Calculated properties

With HISS, we obtain for NaO2Rb5Te (P4/mmm, No. 123) a theoretical smallest valence-to-conduction band gap at the same k-point of 2.167 eV, a harmonic mean of the directional hole effective masses of 2.171 m_0, an arithmetic mean of the Voigt and Reuss shear moduli of 7.40 GPa, a Young's modulus (Voigt–Reuss–Hill average) of 19.73 GPa, an elastic stiffness coefficient c11 of 34.51 GPa and an elastic stiffness coefficient c12 of 8.99 GPa.
With DFT (LDA), we obtain for SnGe5N8 (Pm) a theoretical electronic band gap of 2.15 eV.
With DFT-PBEsol, we obtain for Au2In (Fd-3m) (remark: without LO-TO splitting) a highest phonon wavenumber at q = 0 (without LO–TO splitting) of 214 cm-1.
With DFT-PBEsol, we obtain for AlLaPdZn2 (Imm2, No. 44) a V/N of 19.2 Å3/atom.
Calculations on CHfTi (Pmn21, No. 31) with DFT-PBEsol yield a V/N of 14.4 Å3/atom.
With PET-OMAD-S (machine-learned potential), we obtain for BeCd3Se4 (I-42m, No. 121) an elastic stiffness coefficient c44 of 29.25 GPa, a Hill-averaged Poisson ratio of 0.332, a polycrystalline P-wave velocity of 3.919 km/s, a v_t (polycrystal) of 1.966 km/s and a Debye temperature from elastic constants of 225.3 K.
With DFT-HSE06, we obtain for Ru2Ti (Fd-3m, No. 227) (on the lattice of TiCo2) a theoretical electronic band gap of 0.00 eV.
Calculations on Mg2Sb2Sr (I4/mmm, No. 139) with SCAN+rVV10 yield a V/N of 28.9 Å3/atom. In the lab, Mg2Sb2Sr (P-3m1) shows a volume of 29.96 Å³/atom (diffraction).